CoNiGe2 (Pmc21), Fe substituting for Co, under +2% of biaxial strain in the (100) plane (on the ordered crystal's own axes), 12.5% Fe by DFT (PBE) => N(E) within ~0.4 eV of E$_F$ 0.467 states/eV per atom, spin polarization near E$_F$ -7.29 %, total spin moment per cell 1.302 Bohr magnetons, maximum spin magnetic moment on a single atom 1.028 Bohr magnetons
Al$_2$Ga$_2$InAs$_5$ (No. 8), (010) slab, film 6.2 angstroms in thickness by PBE+D3(BJ) (remark: doubtful: it includes the strain energy of another functional's geometry) => γ$_{surf}$ 0.84 J/m2
Nb$_2$ZrCN$_2$ (No. 139), (001) slab, film 13.3 angstroms in thickness by DFT (PBE) (remark: doubtful: it includes the strain energy of another functional's geometry) => γ$_{surf}$ 1.04 J/m2
rock-salt YSb (No. 225) by DFT (PBEsol) => a 6.120 Å [experiment: a = 6.163 Å (rock salt, powder XRD refinement)]
ilmenite-type KSbO$_3$, (11-20) slab, film 11.0 angstroms in thickness by DFT (PBEsol) => CBM depth below vacuum 3.85 eV
GaAl$_5$NP$_2$As$_3$ (No. 8) by GFN1-xTB (tight binding) => volume 20.1 Å^3/atom
NaNO$_2$ (No. 44) by DFT (r2SCAN) => enthalpy of formation -0.96 eV/atom [experiment: formation enthalpy -359 kJ/mol (rhombic, 298 K)]
Pr$_2$O$_3$ (No. 164), (0001) slab, film 5.9 angstroms in thickness by hybrid DFT (HSE06) => maximum spin magnetic moment on a single atom 1.899 Bohr magnetons